Crystal	System	Functional	Calculated direct band gap [eV]	measured
GeSb2SeTe3	2D form	PBE0@PBE	1.537	-
4H-carborundum	-1.6% isotropic strain within the (0001) plane	PBE0	5.271	unstrained SiC (cubic, F-43m): smallest direct gap 6.0 eV (300 K)
sillimanite (Al2SiO5)	+2% [001] uniaxial strain	PBEsol	5.066	unstrained Al2SiO5 (Pnma): band gap 9.1 eV (single crystal, XPS valence edge plus core-level electron energy loss onset)
ZrTi2SnS8	sheet, +2% biaxial strain in its plane	PBEsol	0.641	-